ZnAlNOF6 (space group No. 143) / HSE06+D3 / calculated minimum vertical gap between the valence and conduction bands 5.08 eV / ρ_calc 2.97 g/cc / E_compound − E_competing phases 28 meV per atom
Tl2PbTeCl2 (space group No. 139) / HSE06 hybrid DFT / calculated minimum vertical gap between the valence and conduction bands 1.52 eV
LaBN2 (space group No. 36) / HSE06 hybrid DFT / calculated minimum vertical gap between the valence and conduction bands 3.23 eV
ScTaCo2BiSb (space group No. 82) / r2SCAN meta-GGA / calculated minimum vertical gap between the valence and conduction bands 1.26 eV
magnesium wolframate (space group No. 12) / r2SCANh / calculated minimum vertical gap between the valence and conduction bands 4.47 eV / bandgap calculated with spin–orbit coupling (SOC) 3.96 eV / ρ_calc 5.98 g/cc / E_compound − E_competing phases 36 meV per atom [measured: MgWO4 (P2/c): band gap = 4.95 eV (77 K, excitation threshold of thermally stimulated luminescence), density = 6.89 g/cm³; MgWO4 (wolframite, P2/c): band gap = 4.06 eV (direct, optical absorption)]
Sc4C3 (space group No. 220) / HSE06 hybrid DFT / calculated minimum vertical gap between the valence and conduction bands 1.01 eV
CdMnIn4O8 (space group F-43m) / r2SCANh / calculated minimum vertical gap between the valence and conduction bands 1.87 eV / bandgap calculated with spin–orbit coupling (SOC) 1.79 eV / ρ_calc 6.66 g/cc / E_compound − E_competing phases 8 meV per atom
K2LiCoH6 (space group P-3m1) / HSE06 hybrid DFT / calculated minimum vertical gap between the valence and conduction bands 4.58 eV
Mg3WO6 (space group No. 14) / r2SCAN+U / calculated minimum vertical gap between the valence and conduction bands 3.78 eV
Ga2SnV4O10F2 (space group Cm) / r2SCAN+U / calculated minimum vertical gap between the valence and conduction bands 1.21 eV
PbDyBi3Si3O13 (space group P-3) / HSE06 hybrid DFT (remark: 4f levels left out) / calculated minimum vertical gap between the valence and conduction bands 4.86 eV
Ba2Se7O16 (space group No. 1) / HSE06 hybrid DFT / calculated minimum vertical gap between the valence and conduction bands 4.63 eV / bandgap calculated with spin–orbit coupling (SOC) 4.56 eV
Mg5Mo4Re2O24 (space group No. 2) / r2SCAN meta-GGA / calculated minimum vertical gap between the valence and conduction bands 2.61 eV
SmPaO4 (space group No. 123) / HSE06 hybrid DFT (remark: 4f levels left out) / calculated minimum vertical gap between the valence and conduction bands 4.21 eV
beryllium silicon nitride (space group No. 112) / r2SCAN+rVV10 / calculated minimum vertical gap between the valence and conduction bands 4.08 eV
ordered Ga0.5Al0.5Sb (space group No. 115) / HSEsol / calculated minimum vertical gap between the valence and conduction bands 1.24 eV / bandgap calculated with spin–orbit coupling (SOC) 0.82 eV / ρ_calc 4.97 g/cc / E_compound − E_competing phases 4 meV per atom
iron dioxide (space group No. 122) / r2SCAN+U / calculated minimum vertical gap between the valence and conduction bands 0.84 eV
Mg4Sb2Te (space group No. 166) / HSE06 hybrid DFT / calculated minimum vertical gap between the valence and conduction bands 1.58 eV
Na2CaMg3Al2S8 (space group P1) / r2SCANh / calculated minimum vertical gap between the valence and conduction bands 4.74 eV / ρ_calc 2.05 g/cc / E_compound − E_competing phases 55 meV per atom
BeZn2SiAsPSe2 (space group No. 25) / HSE06 hybrid DFT / calculated minimum vertical gap between the valence and conduction bands 1.40 eV
Zn6Pd3O6(BO3)2 (space group No. 65) / HSE06 hybrid DFT / calculated minimum vertical gap between the valence and conduction bands 2.55 eV / ρ_calc 5.49 g/cc / E_compound − E_competing phases 82 meV per atom
SrCrO4 (space group I41/a) / HSE06 hybrid DFT / calculated minimum vertical gap between the valence and conduction bands 3.93 eV / bandgap calculated with spin–orbit coupling (SOC) 3.85 eV [measured: SrCrO4 (P21/c): optical gap = 2.45 eV (taken as an indirect gap, at an unstated temperature, by optical absorption, on a single crystal)]
Mn3ScO6 (space group No. 206) / HSE06 hybrid DFT / calculated minimum vertical gap between the valence and conduction bands 3.14 eV
Hf3Ni3Sb4 (space group No. 220) / HSEsol / calculated minimum vertical gap between the valence and conduction bands 1.02 eV / ρ_calc 11.13 g/cc / E_compound − E_competing phases -8 meV per atom
CuSi2O5 (space group Pnma) / HSE06 hybrid DFT / calculated minimum vertical gap between the valence and conduction bands 5.00 eV / ρ_calc 2.34 g/cc
SrNb2N4 (space group No. 11) / HSE06 hybrid DFT / calculated minimum vertical gap between the valence and conduction bands 3.08 eV / ρ_calc 5.50 g/cc
Mg3Ga2Te4 (space group No. 141) / HSE06 hybrid DFT / calculated minimum vertical gap between the valence and conduction bands 0.66 eV / bandgap calculated with spin–orbit coupling (SOC) 0.64 eV
La3Ga2AlCr2O12 (space group No. 122) / HSE06 hybrid DFT / calculated minimum vertical gap between the valence and conduction bands 4.58 eV / bandgap calculated with spin–orbit coupling (SOC) 4.55 eV
Ga2Al4O9 (space group No. 165) / HSE06 hybrid DFT / calculated minimum vertical gap between the valence and conduction bands 6.68 eV
scandium orthoborate (space group No. 15) / HSE06 hybrid DFT / calculated minimum vertical gap between the valence and conduction bands 6.29 eV
HgCd3InTe5I (space group No. 161) / HSE06 hybrid DFT / calculated minimum vertical gap between the valence and conduction bands 1.38 eV / bandgap calculated with spin–orbit coupling (SOC) 1.09 eV / ρ_calc 5.84 g/cc / E_compound − E_competing phases 90 meV per atom
Tl3FeS4 (space group No. 5) / HSE06 hybrid DFT / calculated minimum vertical gap between the valence and conduction bands 1.84 eV